Crystal & Space group & System & Theory & Remark & Result & expt. \\
\hline
indium gallium aluminum phosphide InGaAl5P7 & R3m & (0001) biaxial strain, ε = +1% & PET-OMat-S (machine-learned potential) & - & ΔE vs. the undeformed cell 2.288 meV atom⁻¹; average in-plane stress (tensile positive) 1.672 GPa & - \\
Fe-Ir-Ga-Sn compound Fe4Ir2GaSn & P-4m2 & using the Fe4Ir2GaGe cell parameters & PBEsol & - & density of states within about 0.2 eV of the Fermi energy 0.478 states/eV per atom; spin polarisation of the electronic states near the Fermi level -27.66 %; isotropic shear modulus μ (Hill approximation) 79.67 GPa; Young's modulus (Voigt–Reuss–Hill average) 218.7 GPa; elastic stiffness constant C11 436.3 GPa; elastic stiffness constant C12 152.2 GPa & - \\
epsilon-indium(II) selenide & - & - & HSE06+D3(BJ) & doubtful: it includes the strain energy of another functional's geometry & E_form -0.59 eV per atom & InSe (R3m): formation enthalpy -118 kJ/mol, or -0.611 eV per atom (at 298 K) \\
strontium lead telluride SrPb2Te3 & P-3m1 & - & SCAN+rVV10 & - & me* 0.19 m_0 & - \\
Co-Rh-Pd compound CoRh2Pd2 & I4/mmm & using the CoPt2Pd2 cell parameters & optPBE-vdW & - & density of states within about 0.2 eV of the Fermi energy 1.727 states/eV per atom; spin polarisation of the electronic states near the Fermi level 2.73 %; largest atomic spin magnetic moment 1.926 μ_B & - \\
Pu-Ga-Sn compound PuGaSn & P6/mmm & - & v2-sregTM & - & net magnetic moment μ 1.86 μ_B/atom & - \\
NiPt2Cu5 & Pmmm & - & r2SCAN-L & doubtful: it includes the strain energy of another functional's geometry & E_form -0.07 eV per atom & - \\
tetragonal SrC2 & I4/mmm & - & AM05 & doubtful: it includes the strain energy of another functional's geometry & E_form 0.12 eV per atom & formation enthalpy -84.5 kJ/mol (tetragonal, 298 K) \\
cesium osmium oxide Cs3OsO4 & I4/mmm & - & PET-OMat-S (machine-learned potential) & - & isotropic shear modulus μ (Hill approximation) 8.33 GPa; Young's modulus (Voigt–Reuss–Hill average) 22.76 GPa; elastic stiffness constant C11 58.21 GPa; elastic stiffness constant C12 27.37 GPa; elastic stiffness constant C13 16.53 GPa; elastic stiffness constant C33 33.34 GPa & - \\
Ba2MnTeO6 & P4/mmm & - & MACE-MPA-0 (machine-learned potential) & - & elastic stiffness constant C44 59.61 GPa; Hill-averaged Poisson ratio 0.242; vL (polycrystal) 5.372 km/s; speed of sound (shear waves, polycrystal) 3.135 km/s; Debye characteristic temperature from elastic data 421.7 K & - \\
Mg2Hg4SSe5 & P3m1 & (0001) biaxial strain, ε = -1% & r2SCAN & - & strain perpendicular to the (0001) plane 0.889 % & - \\
NiSnBi & R-3m & - & rVV10 & without LO-TO splitting & top zone-centre optical mode 189 cm⁻¹ & - \\